Task: estimate the HSE06 result for YTaO$_{4}$ (yttrium tantalate) (#13) (at the lattice parameters of TiTaO$_{4}$).
Answer: theoretical band gap 5.53 eV
As measured, YTaO4 (P2/c) has an optical gap of 5.1 eV (at an unstated temperature, from absorption and luminescence, on a powder).

Task: estimate the GGA-PBEsol result for Cu$_{2}$C$_{3}$S$_{3}$ (#2) (external pressure of 3 GPa).
Answer: theoretical band gap 0.00 eV

Task: estimate the HSE06 result for ZnSrSi$_{2}$O$_{6}$ (#148).
Answer: theoretical band gap 5.42 eV

Q: What does GGA-PBEsol give for PdWNb$_{6}$ (#139)?
A: The theoretical band gap is 0.00 eV.

Task: estimate the HSE06 result for Zn$_{3}$CdSe$_{4}$ (#115).
Answer: theoretical band gap 2.02 eV
When Zn3CdSe4 (alloy, F-43m) is measured, the band gap is 2.46 eV (film, 15 K, photoluminescence).

Task: estimate the PBEsol+DMFT result for Nb$_{2}$TaSiC$_{4}$ (#156) (ordered, space group P3m1, 20% unlike pairs).
Answer: theoretical band gap 0.00 eV

Task: estimate the HSE06 result for Cd$_{3}$SeTe$_{2}$ (#5) (at the lattice parameters of Hg$_{3}$SeTe$_{2}$).
Answer: theoretical band gap 0.81 eV

Q: What does GGA-PBEsol give for Al$_{5}$Cu$_{2}$ (#139) ((100) plane strained biaxially by -2.25%, remaining dimensions unchanged)?
A: The theoretical band gap is 0.00 eV.

Q: What does HSEsol give for Nb$_{2}$CaKO$_{6}$ (#65)?
A: The theoretical band gap is 0.00 eV.

Task: estimate the GGA-PBEsol result for Mo$_{3}$Hf$_{4}$ (#12).
Answer: theoretical band gap 0.00 eV

Task: estimate the MS0 result for Ta$_{2}$Sn$_{2}$SSe$_{7}$ (#156) ((0001) plane strained biaxially by +0.8%).
Answer: theoretical band gap 0.00 eV

Task: estimate the HSE06 result for CuGe2As3 (Cc) (at 0.5 GPa).
Answer: theoretical band gap 0.18 eV

Task: estimate the OFR2 result for 1T-platinum diselenide (#164) (sheared by +3.6% between the [1$\bar{1}$00] and [11$\bar{2}$0] axes).
Answer: theoretical band gap 0.00 eV
Measurements on PtSe2 (1T, P-3m1) find a band gap of 0.62 eV (film, bilayer, scanning tunneling spectroscopy).

Task: estimate the HSE06 result for Li$_{2}$CaSiTe$_{4}$ (#121).
Answer: theoretical band gap 1.06 eV

Q: What does GGA-PBEsol give for Rh$_{8}$HfCd$_{3}$ (#156)?
A: The theoretical band gap is 0.00 eV.

Task: estimate the DSH result for NbCs$_{2}$O$_{3}$F (#107) (at the lattice parameters of Rb$_{2}$NbO$_{3}$F).
Answer: theoretical band gap 4.30 eV